According to DFT (r2SCAN), LiCu₃Cd₆Ga₄S₁₄ (C2, No. 5) has a mean atomic volume of 21.6 A^3/atom. According to DFT (r2SCAN), a (101)-oriented AcNiRu surface (Imma, No. 74) has a surface formation energy of 1.00 J m⁻². According to r2SCAN+rVV10, LiGdAg8Cd2Sn4Se8S8 (C2) has a density ρ of 5.26 g/cm^3, an energy relative to the most stable decomposition products of 68 meV per atom and an atomisation energy per atom of 3.45 eV per atom. According to r2SCANh, In12Ga11Ge2P23 (P3m1) has a mean atomic volume of 23.0 A^3/atom. According to DFT (r2SCAN), cesium aluminum tungstate (Cmcm, No. 63) has an electron polaron level below the CBM of 0.91 eV, a stabilization energy due to electron self-trapping of 0.29 eV and an energy level below the CBM of an electron self-trapped on W of 0.91 eV. According to G₀W₀@r2SCAN, KSc₃S₅ (Pnma, No. 62) (start: r²SCAN) has a G0W0-corrected r2SCAN minimum direct band gap of 2.66 eV and an energy of the minimum direct gap above Eg in r²SCAN-based G₀W₀ of 0.00 eV. At the RPBE level, a (100)-oriented NbCu₂Au₁₅In₂ surface (Pm, No. 6) shows an adsorption energy of atomic hydrogen at the GGA-RPBE level of 0.24 eV. According to r2SCAN+rVV10, GaP₄N₇ (C2/c, No. 15) has a stabilisation energy of the self-trapped hole relative to the delocalised hole of 0.69 eV and a hole polaron level depth (ε_pol − E_VBM) of 2.02 eV. According to r2SCAN+rVV10, CsKSiAs2 (C2/m) has a shear modulus G of 7 GPa and an elastic modulus of 19 GPa. According to DFT (r2SCAN), a (110)-oriented Ir₁₅Ga₁₆ surface (Fm3̄m, No. 225) has a surface formation energy of 1.30 J m⁻². At the r2SCAN+U level, a (001)-oriented Cu₃Ge₂Nb₂O₁₂ surface (P1̄, No. 2) shows a surface formation energy of 0.54 J m⁻². According to DFT (r2SCAN), Ta₃B₄ (Immm, No. 71) has a bulk modulus B of 309 GPa. According to r2SCAN+rVV10, Bi2Te3 (Fd-3m) has a shear modulus G of 2 GPa and an elastic modulus of 5 GPa. In the lab, Bi2Te3 (R-3m) shows a shear modulus of 18 GPa (polycrystal, 300 K, resonant ultrasound) and a Young's modulus of 32 GPa. At the DFT (r2SCAN) level, Sr₂TeSe (R3̄m, No. 166) shows a shear modulus G of 26 GPa and an elastic modulus of 63 GPa. According to DFT (r2SCAN), a (041)-oriented ScNi₃Cu₂ surface (Cmmm, No. 65) (no spin) has a surface formation energy of 1.98 J m⁻². At the the study of a defect (r2SCAN, against HSE06's band edges) level, Ga on Si's site in zinc-blende GeSi (F-43m) shows a defect formation energy for a midgap Fermi level, minimized over the allowed atomic chemical potentials of 0.00 eV.